According to MACE-MPA-0 (machine-learned potential), HfLu2N2S2 (I4/mmm) has an energy of formation of -1.74 eV/atom.

According to PET-OMAD-S (machine-learned potential), the barium aluminum copper sulfide BaAlCuS3 (Cmcm) has an energy of formation of -1.22 eV/atom.

According to r2SCAN meta-GGA, AlGa5As4Sb2 (P3m1) (+2.4% biaxial strain in the (0001) plane) has an energy relative to the unstrained cell of 12.49 meV/atom and a mean in-plane stress, positive in tension of 3.350 GPa.

According to PET-MAD-S 1.6 (machine-learned potential), ferruccite (NaBF4) (Cmcm) has a volume of 11.6 Å³/atom. In experiments on NaBF4 (Cmcm), the volume is 12.11 Å³/atom (diffraction).

According to HSE06+D3, C8H6O4S2W (P-1) (at 1 GPa) has a mean electron mass of 2.80 m_e.

At the SevenNet-l3i5 (machine-learned potential) level, the Ir-Rh compound Ir3Rh5 (P4/mmm) shows an elastic constant C44 of 136.2 GPa, a Poisson's ratio (Hill average) of 0.345, a longitudinal speed of sound in a polycrystal of 5.171 km/s, a transverse speed of sound in a polycrystal of 2.516 km/s and an elastic Debye temperature of 345.8 K.

At the PBEsol+DMFT level, the nickel sulfide Ni3S2 (Cmcm) shows a largest lasting moment of a d shell in the paramagnet of 0.217 μB, a largest instantaneous moment of a d shell of 1.049 μB and a mass enhancement of the quasiparticles of 1.659.

According to r2SCAN meta-GGA, Li2AlBSe4 (I-4) has a hole mass (harmonic mean over directions) of 0.480 m_e, a shear modulus (Hill average) of 23.83 GPa, a Young's modulus (Hill average) of 61.36 GPa, an elastic constant C11 of 77.33 GPa and an elastic constant C12 of 23.82 GPa.

At the DFT (PBEsol) level, the Nb-Rh compound Nb8Rh (Fmmm) shows a lowest optical phonon at the zone centre (negative if imaginary) of 122.5 cm⁻¹.

According to AM05, Cr2NbVO8 (P2/m) (on the lattice of Ti2NbVO8) has a calculated band gap of 0.00 eV.

At the r2SCAN meta-GGA level, Tl3TeO3F3 (R3) shows an onset of strong absorption (10 per μm) of 3.366 eV, a reflectance at 589 nm of 12.67 %, a refractive index at 589 nm of 2.106, an extinction coefficient at 589 nm of 0.000, a refractive index at 193 nm of 2.021 and an extinction coefficient at 193 nm of 0.994.

At the PET-OMat-S (machine-learned potential) level, the silver scandium thallium sulfide Ag2ScTlS4 (I-4) shows an energy of formation of -0.63 eV/atom.

According to r2SCAN meta-GGA, Zr2Si3Ge (Amm2) has a volume of 17.1 Å³/atom.

According to DFT (PBEsol), Al2NiIr2CoHf2 (P-4m2) has a bulk modulus of 204 GPa.

At the DFT (PBEsol) level, ZrTa2Mo2C5 (C2/m) (+2% biaxial strain in the (100) plane) shows a density of states within about 0.2 eV of the Fermi level of 0.252 states/eV per atom, an energy relative to the unstrained cell of 15.35 meV/atom and a mean in-plane stress, positive in tension of 11.06 GPa.

At the r²SCAN+rVV10 level, the Ag-Au-Zn compound Ag4Au5Zn (P2/m) shows a volume of 16.7 Å³/atom.

At the DFT (PBEsol) level, RbGeO (I4/mmm) shows a density of states within about 0.2 eV of the Fermi level of 0.179 states/eV per atom.

According to DFT (PBEsol), the Sc-Ir-Co-Pd compound Sc4IrCoPd2 (R-3m) has a density of states within about 0.2 eV of the Fermi level of 0.573 states/eV per atom.

According to DD-PBE0, PbFBr (C2/m) has a calculated band gap of 4.62 eV.

According to r2SCAN meta-GGA, the lead cadmium sulfide Pb6CdS7 (I4/mmm) (+1% biaxial strain in the (001) plane) has a lattice constant a of 4.243 Å, a lattice constant c of 41.18 Å, a density of 7.077 g/cm³, a mean distance to the nearest neighbour of 2.768 Å, a shortest distance from Cd to its first shell of neighbours of 2.600 Å and a longest distance from Cd to its first shell of neighbours of 3.000 Å.

According to SevenNet-l3i5 (machine-learned potential), the strontium bismuth oxide Sr3BiO6 (R-3) has an energy of formation of -2.01 eV/atom.

At the DFT (PBEsol) level, ordered Mg0.4Cd0.6Se0.6Te0.4 (R3m) shows a hole mass (harmonic mean over directions) of 0.238 m_e.

According to HSE06 hybrid DFT, CsHTe (P21/m) has a volume of 41.3 Å³/atom.

At the rev-vdW-DF2 level, the Ti-Ag compound TiAg (R-3m) shows a density of states within about 0.4 eV of the Fermi level of 1.241 states/eV per atom.

According to DFT (PBEsol), the Ta-V compound Ta4V5 (I4/mmm) has a lowest optical phonon at the zone centre (negative if imaginary) of 84.84 cm⁻¹.

According to r2SCAN meta-GGA, the zirconium niobium oxide ZrNbO4 (Pmmm) has an energy of formation of -3.22 eV/atom.

At the MACE-MPA-0 (machine-learned potential) level, Cu3AsS3Se (Cm) (-2.25% biaxial strain in the (010) plane, other dimensions held) shows an energy relative to the unstrained cell of 9.054 meV/atom and a mean in-plane stress, positive in tension of -3.515 GPa.

At the PET-OMAD-S (machine-learned potential) level, CaMgSb2 (I4/mmm) shows an energy of formation of -0.67 eV/atom.

At the SevenNet-0 (machine-learned potential) level, ScInSe2 (R-3m) shows a bulk modulus of 38 GPa.

According to HSE06 hybrid DFT, BaMgIn3 (I-4m2) (-0.75% uniaxial strain along [100]) has a calculated band gap of 0.00 eV.

At the r2SCAN meta-GGA level, the rubidium iron fluoride RbFeF6 (R-3) (on the lattice of KFeF6) shows an elastic constant C44 of 6.35 GPa, a largest spin moment on one atom of 2.495 μB, a Poisson's ratio (Hill average) of 0.328, a longitudinal speed of sound in a polycrystal of 3.761 km/s, a transverse speed of sound in a polycrystal of 1.902 km/s and an elastic Debye temperature of 267.4 K.

At the r2SCAN meta-GGA level, the lutetium fluoride LuF3 (P63/m) (on the lattice of NpF3) shows an elastic constant C33 of 32.21 GPa, an elastic constant C44 of 6.27 GPa, a Poisson's ratio (Hill average) of 0.324, a longitudinal speed of sound in a polycrystal of 2.735 km/s, a transverse speed of sound in a polycrystal of 1.395 km/s and an elastic Debye temperature of 184.8 K.